Computed values

| Compound | Symmetry | measured | Method | Bulk modulus B [GPa] |
|---|---|---|---|---|
| rock-salt YS | Fm-3m | bulk modulus = 93 GPa | GGA-PBE | 94 |
| hexagonal magnesium diboride | - | bulk modulus = 155 GPa (hexagonal MgB2 (AlB2 type), powder, 300 K, synchrotron x-ray diffraction in diamond anvil cell) | r²SCAN | 153 |
| CdZn3S4 | P-43m | - | GGA-PBEsol | 74 |
| Ru2NiAgAl4 | R-3m | - | SevenNet-0 (machine-learned potential) | 156 |
| Li3Cu | Pm-3m | - | WC | 30 |
| Cs2TaNbO6 | P4/mmm | - | GGA-PBEsol | 187 |
| tungsten carbide (WC) | P63mc | WC (P-6m2): bulk modulus = 411.8 GPa (powder, synchrotron XRD in a diamond anvil cell to 50 GPa) | GGA-PBEsol | 282 |
| LuAP (LuAlO3) | R3m | - | GGA-PBEsol | 191 |
| Al4PAs3 | Amm2 | - | PET-MAD-S 1.6 (machine-learned potential) | 70 |
| In2B2P3As | Pm | - | PET-OMat-S (machine-learned potential) | 63 |
| CdHgCl4 | C2/m | - | LDA | 32 |
| barium indium tantalate (Ba2InTaO6) | P4/mmm | - | PET-OMat-S (machine-learned potential) | 133 |
| WTa7 | P2/m | - | PET-OMat-S (machine-learned potential) | 195 |
| L10 iron platinum | - | FePt (L1_0 tetragonal, P4/mmm): bulk modulus = 231 GPa (300 K, high-pressure synchrotron powder XRD) | EAM (force field) | 214 |
| calcium digermanide (CaGe2) | P-3m1 | - | GGA-PBEsol | 54 |
| wurtzite indium antimonide | - | InSb (zincblende, F-43m): bulk modulus = 47 GPa | WC | 43 |